Computed values

Formula & Symmetry & Case & measured & Theory & Remark & Result \\
\hline
In5GaAs3Sb3 & P3m1 & - & - & GGA-PBEsol & - & ΔE_f -0.10 eV atom⁻¹ \\
CuAl2-type Ta2Ni & - & (001)-plane biaxial strain: +1.5% & - & r²SCAN & - & ε_zz (z normal to the (001) plane) -1.008 % \\
ordered Si0.75Ge0.25O2 & P1 & - & - & HSE & - & Ge–neighbour distance averaged over the 4 closest atoms 1.727 Å \\
ordered AgCl0.75Br0.25 & I-42m & +1.5% strain along [001], no Poisson relaxation & - & GFN1-xTB (tight binding) & - & calculated smallest valence-to-conduction band gap at the same k-point 2.645 eV \\
KRbIn2As2O & Cm & shear strain of +2.25% between the [010] and [100] directions & - & HSE & - & calculated band gap E_g 1.45 eV \\
V-Co compound V5Co & P4/mmm & - & - & PET-OMat-S (machine-learned potential) & - & compression modulus 181 GPa \\
ordered In0.4Ga0.2Al0.4Sb & R3m & at 0.5 GPa & - & LDA & - & cell volume per atom 30.1 Å3/atom \\
SrPbFeNbO6 & F-43m & - & - & LDA+SOC & not the ground state & net magnetic moment μ 0.41 μ_B/atom \\
Y-Mn-Ga compound YMn2Ga2 & I4/mmm & - & - & GGA-PBEsol & not the ground state & net magnetic moment μ 0.91 μ_B/atom \\
FeB-type MnB & - & (100)-plane biaxial strain: -1% & - & PET-OMat-S (machine-learned potential) & - & softest optical mode frequency at q = 0 (negative if unstable) 223.9 cm^-1 \\
LiAl2S3I & Cm & - & - & RS-DDH & - & calculated band gap E_g 3.91 eV \\
ordered Ba0.75Ca0.25Si2 & R32 & - & - & GGA-PBEsol & - & cell volume per atom 23.7 Å3/atom \\
TaMo2S5Se & P3m1 & - & - & r²SCAN+D3(BJ) & - & DOS within ~0.2 eV of E_F 0.266 states/eV per atom \\
Ca-Ag-Au compound CaAg2Au3 & R3m & - & - & r²SCAN & - & ΔE_f -0.39 eV atom⁻¹ \\
Y4AsBiSb2 & Cmmm & (001)-plane biaxial strain: -3.6% & - & r²SCAN & - & longest Bi–neighbour distance in the first coordination sphere 3.136 Å; ε_zz (z normal to the (001) plane) 2.577 % \\
KNaNb2O6 & R3m & - & - & HISS & doubtful: it includes the strain energy of another functional's geometry & energy of mixing ΔE_mix (reference states: KNbO3 and NaNbO3, both in space group R3m) 3.103 meV per atom \\
gold aluminum silicide AuAl4Si & P4/mmm & - & - & HSE & - & ΔE_f -0.17 eV atom⁻¹ \\
CaNi4O8 & R-3m & -1.5% uniaxial strain along [0001] & - & LDA & - & net magnetic moment μ 0.13 μ_B/atom \\
zirconium vanadium carbide ZrVC & Cmmm & - & - & r²SCAN-L & - & DOS within ~0.2 eV of E_F 0.671 states/eV per atom \\
MgHf2In & Fm-3m & - & - & LDA & - & ΔE_f 0.02 eV atom⁻¹ \\
yttrium titanium tantalum oxide YTi2TaO8 & I-4m2 & - & - & LDA & - & ΔE_f -3.40 eV atom⁻¹ \\
Hf-Al compound HfAl3 & Pm-3m & at 12 GPa & - & r²SCAN & - & DOS within ~0.2 eV of E_F 0.378 states/eV per atom; mean carrier speed at the Fermi energy 8.782 10⁵ m/s \\
Zr-Nb-Al compound ZrNbAl4 & P6/mmm & - & - & LDA & - & cell volume per atom 16.5 Å3/atom \\
ordered In0.5Ga0.5As & Cm & (001)-plane biaxial strain: +0.75% & - & MACE-MPA-0 (machine-learned potential) & - & softest optical mode frequency at q = 0 (negative if unstable) 47.12 cm^-1 \\
delafossite PdCoO2 & R-3m & uniaxial [0001] strain of +0.5% & unstrained PdCoO2 (R-3m): plasma energy 0.285 eV (single crystal, along c, 295 K, polarized reflectance) & r²SCAN & doubtful: two programs disagree under PBEsol & Drude ħω_p (c-axis component) 0.268 eV; product of resistivity and electron mean free path along the c direction 4474 10⁻¹⁶ Ω m² \\
1T-PtS2 & - & (10-10)-plane biaxial strain: +3% & - & SevenNet-l3i5+D3(BJ) (machine-learned potential) & - & softest optical mode frequency at q = 0 (negative if unstable) 229.6 cm^-1 \\
ordered Mn3In0.5Ga0.5C & Fm-3m & uniaxial [001] strain of +2% & - & GGA-PBEsol & without LO-TO splitting & ω_max(Γ) 719 cm^-1 \\
AgCuHgSiS4 & I-4 & - & - & PET-OMat-S (machine-learned potential) & - & compression modulus 63 GPa \\
LiBiOSe & P4/nmm & (001)-plane biaxial strain: -2.25% & - & r²SCAN+D3(BJ) & - & calculated band gap E_g 1.90 eV \\
Nb9Fe2Ru & C2/m & +1% biaxial strain in the (001) plane & - & r²SCAN & - & DOS within ~0.4 eV of E_F 0.693 states/eV per atom; energy difference ΔE with respect to the unstrained lattice 2.944 meV per atom; ⟨σ_∥⟩ (tension positive) 2.869 GPa \\
TiPd4 & I4/m & on the lattice of CrPd4 & - & HSE & - & DOS within ~0.2 eV of E_F 0.725 states/eV per atom \\
Fr2AsOCl3F2 & Cm & - & - & r²SCAN & - & largest normal-mode wavenumber at the simulation cell's Brillouin-zone center 851.8 cm^-1; energy of mixing ΔE_mix (reference states: Fr2AsOF5 and Fr2AsOCl5, both in space group I4mm) 13.88 meV per atom \\